Calculated properties

When WRuN in P4/nmm, No. 129 is calculated with PBEsol, the ΔH_f is -0.1 eV/atom.
We ran PW91 on wurtzite MgO in P63mc, No. 186 and found that its theoretical E_gap is 3.6 eV. When MgO (magnesia, Fm-3m) is measured, the band gap is 7.8 eV.
When laffittite (AgHgAsS3) is calculated with optB88-vdW, the cell volume per atom is 23 A^3/atom. In the lab, AgHgAsS3 (Cc) shows a volume of 21.86 Å³/atom (diffraction).
We ran PBEsol on the (101) surface plane of CoSn2 in I4/mcm, No. 140 (4.1 Å thick film) and found that its density of electronic states g(E) within roughly 0.2 eV on either side of the Fermi level is 1.016 states/eV per atom.